DFT results

formula, symmetry, case, method, remark, result, experiment
Sr2P2O7, C2/m, -, DFT (PBEsol), -, volume 14.7 A^3/atom, Sr2P2O7 (Pna21): volume = 14.42 Å³/atom (diffraction)
In2Si2S3O3, P1, +1% strain applied along the [001] axis, hybrid DFT (HSE06), -, lowest optical phonon frequency at Γ (imaginary shown as negative) 59.06 cm-1, -
Hf3ZrCN3, P4/mmm, -, MACE-MPA-0 (machine-learned potential), -, bulk modulus B 273 GPa, -
Sc3Au2Cu, P4/mmm, -, DFT (r2SCAN), -, formation energy per atom -0.68 eV/atom, -
CsRbAsBr5, Imm2, -, DFT (LDA), doubtful: it includes the strain energy of another functional's geometry, mixing energy relative to Cs2AsBr5 and Rb2AsBr5 in the I4mm structure 2.891 meV per atom, -
TiHfMoSi6, P2, -, MACE-MPA-0 (machine-learned potential), -, volume 14.6 A^3/atom, -
CaAuSi, P4/nmm, fixed CaRhSi cell, DFT (LDA), -, mean density of states in a window of roughly ±0.2 eV centred on EF 0.521 states/eV per atom, -
Ba4Ge3O10, I4/mmm, "uniaxially strained by +1.5% along [110], zero transverse strain", PET-MAD-S 1.6+D3(BJ) (machine-learned potential), -, strain energy per atom 2.603 meV per atom; longitudinal stress in uniaxial tension (+) or compression (−) 4.188 GPa, -
fluorite-type LaH2, Fm-3m, -, hybrid DFT (HSE06), -, mean density of states in a window of roughly ±0.2 eV centred on EF 0.247 states/eV per atom; mean Fermi velocity ⟨vF⟩ 6.515 10⁵ m/s, -
Mg2ZrO4, Imma, -, DFT (r2SCAN), -, "lowest optical phonon frequency at Γ (imaginary shown as negative) 96.18 cm-1; orientationally averaged electronic relative permittivity εr,∞ 3.444; mean long-wavelength refractive index 1.856", -
Hf4Mo, R-3m, -, hybrid DFT (HSE06), -, mean density of states in a window of roughly ±0.2 eV centred on EF 0.558 states/eV per atom, -
Ir2Ni, P-3m1, "uniaxially strained by +2% along [11-20], zero transverse strain", r2SCAN+rVV10, -, net magnetization 0.20 Bohr magnetons per atom, -
BrCl, Cmcm, (100) plane strained biaxially by +1%, rVV10, doubtful: it relaxed to a cell whose proportions differ from the given one's by over 8%, strain energy per atom 0.682 meV per atom; mean in-plane stress σ∥ (positive = tensile) 0.400 GPa, -
TiNbC, Cm, -, SevenNet-0 (machine-learned potential), doubtful: the cell is unstable against strain in DFT, bulk modulus B 170 GPa, -
Ta3TeS, Cmcm, -, HSE06+D3(BJ), -, formation energy per atom -0.58 eV/atom, -
TaIrAuNi, I-4m2, -, optB86b-vdW, -, mean density of states in a window of roughly ±0.2 eV centred on EF 0.450 states/eV per atom; mean Fermi velocity ⟨vF⟩ 4.479 10⁵ m/s, -